- As1 Co1 S1 (space group Pmn21): r²SCAN 3p-projected electron count per S site in the occupied bands 4.5, occupied S 3p band center relative to the valence band maximum -4.91 eV
- Al2 Ga2 Mg7 (space group P-1): r²SCAN volume 20.7 Å^3/atom
- Hf1 Li2 O4 Zn1 (space group I-4m2): r2SCAN shifted to the HSE06 gap ordinary index no at 589 nm (E ⊥ c) 1.95, refractive index nc at 589 nm 1.99
- Pd2 Y1 Zn1 (space group Pmmn): r²SCAN product of resistivity and electron mean free path along the least favourable axis 18.3 ×10⁻¹⁶ Ω m²
- C14H20Se4 (space group P21/c): HSE06 computed smallest direct band-gap energy Eg,dir 4.13 eV, computed band-gap energy (incl. SOC) 4.11 eV
- NbPdGa2 (space group P4/mmm): r²SCAN mean Bader charge on niobium atoms 0.60 e, mean Bader charge on palladium atoms -0.59 e, mean Bader charge on gallium atoms -0.01 e
- Ag3 Mn1 Pd4 (space group I4/mmm): r²SCAN lightness in the CIE L*a*b* color space 80, CIELAB a* (+ red, − green) 0.00, yellowness (b*) 3, CIELAB chroma 3
- RbCaBi (space group P4/nmm): r2SCAN+rVV10 volume 42.0 Å^3/atom
- Ba1 Cs4 O18 P6 (space group P31c): r²SCAN n-type DOS effective mass 0.51 m₀, effective density of states at the conduction band edge at 300 K 9e+18 per cm³, splitting between the lowest and second-lowest conduction bands 1.16 eV, mh* 30 m₀, hole DOS mass mdh 16 m₀, valence band effective density of states Nv at 300 K 1.6e+21 per cm³
- C2 Ga1 Hf4 S1 (space group P-6m2): r²SCAN average Bader volume per Hf atom 13.0 Å³, average Bader volume per Ga atom 24.1 Å³, average Bader volume per C atom 14.1 Å³, average Bader volume per S atom 20.1 Å³
- Au5 In1 Pd6 (space group Cmmm): r²SCAN computed band-gap energy (incl. SOC) 0.00 eV
- Br2 Cs2 F4 Se1 (space group I4/mmm): r2SCAN+rVV10 energy above hull (E_hull) 46 meV per atom, crystal binding energy relative to isolated atoms 3.17 eV/atom, density 4.46 g cm⁻³
- Ir1 Pd1 Ti6 (space group Pm-3): r²SCAN distance between nearest titanium atoms 2.49 Å, shortest Ti–Ir distance 2.81 Å, shortest Ti–Pd distance 2.82 Å
- Rb2TlIrO4 (space group I-4m2): r²SCAN shortest Ir–O distance 1.85 Å, shortest Rb–O distance 2.76 Å, shortest Tl–O distance 2.97 Å
- Sr2GaSn3 (space group Pmm2): r²SCAN mean imaginary dielectric constant ε₂ due to interband transitions at wavelengths of 800 to 2500 nm 21
- B6 Co21 W2 (space group Fm-3m): r²SCAN volume 9.7 Å^3/atom; vs expt.: volume = 9.97 Å³/atom (diffraction)